Computed values

compound	symmetry	system	measured	functional	remark	result
hexagonal GeI2PY	P-6m2, no. 187	at p = 6 GPa	-	rVV10	doubtful: the gap is so narrow that the bands may be crossed or inverted	theoretical Eg (direct) 0.146 eV
cubic Au8Ca3	Im-3m, no. 229	-	-	MACE-MPA-0 (machine-learned potential)	-	enthalpy of formation -0.49 eV per atom
orthorhombic CdNiO4Zn2	Amm2, no. 38	-	-	DFT (PBE)	-	magnetic moment per atom 0.25 Bohr magnetons per atom
monoclinic AgCr3F6O2	P21/c, no. 14	-	-	PBE+U	-	enthalpy of formation -2.47 eV per atom
rhombohedral B2CdO6Zr	R-3, no. 148	under biaxial strain of +2% in the (0001) plane, other dimensions fixed	-	rVV10	-	harmonic average of the effective mass of holes over crystal directions 1.305 m_0
trigonal Cl2Co	P-3m1, no. 164	-	-	rev-vdW-DF2	-	min. optical phonon freq. at Γ (imag. as negative) 159.0 cm^-1
AuInSn2	P-3m1	-	-	PET-OMat-S (machine-learned potential)	-	C44 9.78 GPa; Hill-averaged Poisson ratio 0.394; aggregate compressional wave velocity VP 2.205 km/s; shear sound speed (polycrystalline) 0.923 km/s; Debye temperature derived from elastic moduli 101.8 K
trigonal GeSSe	P3m1, no. 156	-	-	PBE+D3(BJ)	-	Hill shear modulus 22.37 GPa; Young's modulus (Voigt–Reuss–Hill average) 56.47 GPa; C11 127.5 GPa; C12 42.72 GPa; C13 16.17 GPa; C33 34.15 GPa
wurtzite InN	-	-	Vickers hardness 11.2 GPa, Debye temperature 660 K (calorimetric, fit over narrow temperature range, heat capacity Debye fit); InN (P63mc): C44 55 GPa (film, grazing-incidence inelastic x-ray scattering)	DFT-LDA	-	C44 49.10 GPa; Hill-averaged Poisson ratio 0.329; empirically predicted hardness HV 8.447 GPa; aggregate compressional wave velocity VP 5.591 km/s; shear sound speed (polycrystalline) 2.826 km/s; Debye temperature derived from elastic moduli 380.2 K
rhombohedral AsB6	R-3m, no. 166	-	-	PET-OMAD-S (machine-learned potential)	-	mean atomic volume 9.2 A^3/atom
orthorhombic Pb2SSe	Pmm2, no. 25	-	-	r2SCAN meta-GGA	doubtful	conduction-band effective mass 0.15 m_0
B20 NiSi	P213	-	-	DFT (PBEsol)	-	min. optical phonon freq. at Γ (imag. as negative) 118.5 cm^-1